Simulation summary

Compound, Space group, System, Functional, Remark, Result, experiment
Ti3VCN3, "Pmm2, no. 25", -, DFT (r2SCAN), -, electron-phonon coupling constant λ 0.933; mean free path of electrons at room temperature 2.216 nm, -
MAX-phase Ti2CGe, -, +1.5% biaxial strain in the (10-10) plane, DFT (PBEsol), -, electron-phonon coupling constant λ 0.317; mean free path of electrons at room temperature 8.170 nm, -
L12 MgAl3, -, -, DFT (PBEsol), -, electron-phonon coupling constant λ 0.398; mean free path of electrons at room temperature 18.22 nm, -
ZrNbMo2N4, "Pmm2, no. 25", -, DFT (r2SCAN), -, electron-phonon coupling constant λ 0.307; mean free path of electrons at room temperature 6.792 nm, -
MgAgPdAu, Pmmm, -, DFT (r2SCAN), -, electron-phonon coupling constant λ 0.121; mean free path of electrons at room temperature 40.30 nm, -
Ir2RhCu, "Pmm2, no. 25", on the lattice of Ir2RhPt, DFT (r2SCAN), -, electron-phonon coupling constant λ 0.401; mean free path of electrons at room temperature 4.802 nm, -
tantalum monophosphide (TaP), "Pnma, no. 62", -, DFT (PBEsol), -, electron-phonon coupling constant λ 0.316; mean free path of electrons at room temperature 6.433 nm, -
ZrSn2, "Fddd, no. 70", -, DFT (r2SCAN), -, electron-phonon coupling constant λ 0.289; mean free path of electrons at room temperature 12.52 nm, -
Ru2AuAl3, "P4/mmm, no. 123", on the lattice of Ru2CuAl3, DFT (r2SCAN), doubtful, electron-phonon coupling constant λ 0.155, -
Mg2Cu2Al, Immm, on the lattice of Mg2Pd2Al, DFT (PBEsol), -, electron-phonon coupling constant λ 0.344; mean free path of electrons at room temperature 15.20 nm, -
Nb6MoPt, "Pm-3, no. 200", -, DFT (r2SCAN), -, electron-phonon coupling constant λ 0.784; mean free path of electrons at room temperature 2.237 nm, -
Ti3Ta3Si4, "Amm2, no. 38", -, DFT (r2SCAN), -, electron-phonon coupling constant λ 0.203; mean free path of electrons at room temperature 11.76 nm, -
Cu2Ni, "Cmcm, no. 63", -, DFT (PBEsol), -, electron-phonon coupling constant λ 0.066; mean free path of electrons at room temperature 40.69 nm, -
AuLi2Zn, F-43m, -, DFT (r2SCAN), -, electron-phonon coupling constant λ 0.485; mean free path of electrons at room temperature 9.903 nm, -
SrMgZnAl2, "Imm2, no. 44", -, DFT (r2SCAN), -, electron-phonon coupling constant λ 0.288; mean free path of electrons at room temperature 12.89 nm, -
CrB-type VB, Cmcm, -, DFT (PBEsol), -, electron-phonon coupling constant λ 0.183; mean free path of electrons at room temperature 15.37 nm, -
CaScZn4, F-43m, on the lattice of CaYZn4, DFT (r2SCAN), -, electron-phonon coupling constant λ 0.428; mean free path of electrons at room temperature 6.094 nm, -
Zr4CO3, "P2/m, no. 10", on the lattice of Zr4CN3, DFT (r2SCAN), -, electron-phonon coupling constant λ 0.562; mean free path of electrons at room temperature 4.268 nm, -
TaGeSi, "Fdd2, no. 43", -, DFT (r2SCAN), -, electron-phonon coupling constant λ 0.377; mean free path of electrons at room temperature 8.283 nm, -
TiSi4TaC6, "P3m1, no. 156", "+2.4% biaxial strain in the (10-10) plane, other dimensions held", DFT (r2SCAN), doubtful, electron-phonon coupling constant λ 0.723; mean free path of electrons at room temperature 3.271 nm, -
rock-salt tantalum monocarbide, -, +1.5% uniaxial strain along [110], DFT (PBEsol), -, electron-phonon coupling constant λ 0.789; mean free path of electrons at room temperature 4.537 nm, "unstrained TaC (rock salt, Fm-3m): electron–phonon coupling constant = 0.65 (powder, by McMillan's formula, specific heat and Tc with McMillan formula)"
fcc Ir, Fm-3m, +0.8% uniaxial strain along [110], DFT (PBEsol), -, electron-phonon coupling constant λ 0.398; mean free path of electrons at room temperature 9.069 nm, "unstrained Ir (Fm-3m): electron–phonon coupling constant = 0.34 (by McMillan's formula, from Tc and Debye temperature with mu* = 0.13)"
Ta3MoSnP3, "Amm2, no. 38", -, DFT (r2SCAN), -, electron-phonon coupling constant λ 0.605; mean free path of electrons at room temperature 2.678 nm, -
half-Heusler MgAuSn, -, -, DFT (PBEsol), -, electron-phonon coupling constant λ 0.298; mean free path of electrons at room temperature 17.14 nm, -